{"compound": "TiTaNbC3", "space_group": "P3m1", "system": "+1.5% biaxial strain in the (10-10) plane", "method": "MACE-MPA-0 (machine-learned potential)", "volume per atom [Å³/atom]": 11.1}
{"compound": "Si5C4Sn", "space_group": "R3m", "system": "at 20 GPa", "method": "MACE-MPA-0 (machine-learned potential)", "volume per atom [Å³/atom]": 11.4}
{"compound": "Fe4CuNi2", "space_group": "R-3m", "method": "DFT (PBE)", "volume per atom [Å³/atom]": 11.8}
{"compound": "SnWO5", "space_group": "Cc", "system": "-1% [010] uniaxial strain", "method": "DFT (r2SCAN)", "volume per atom [Å³/atom]": 12.0}
{"compound": "HfTiVN3", "space_group": "I4mm", "method": "DFT (r2SCAN)", "volume per atom [Å³/atom]": 10.1}
{"compound": "Y3In5N8", "space_group": "Cmm2", "method": "PET-MAD-S 1.6+D3(BJ) (machine-learned potential)", "volume per atom [Å³/atom]": 13.2}
{"compound": "BaSr2Zr3O9", "space_group": "P-3m1", "method": "DFT (r2SCAN)", "volume per atom [Å³/atom]": 14.5}
{"compound": "ZrOS", "space_group": "P-4m2", "method": "PBE+D3(BJ)", "volume per atom [Å³/atom]": 19.2, "experimental value": "ZrOS (P213): volume = 15.40 Å³/atom (diffraction)"}
{"compound": "Pb3ZnSe4", "space_group": "P3m1", "method": "DFT (PBEsol)", "volume per atom [Å³/atom]": 32.5}
{"compound": "SiGe", "space_group": "Cm", "system": "+2.4% biaxial strain in the (001) plane", "method": "SevenNet-0 (machine-learned potential)", "volume per atom [Å³/atom]": 22.5}
{"compound": "TiTaCo6", "space_group": "P4/mmm", "system": "-2% [100] uniaxial strain", "method": "EAM (force field)", "volume per atom [Å³/atom]": 12.4}
{"compound": "Ni4Al2BiSb", "space_group": "Pm", "method": "PET-OMat-S (machine-learned potential)", "volume per atom [Å³/atom]": 15.3}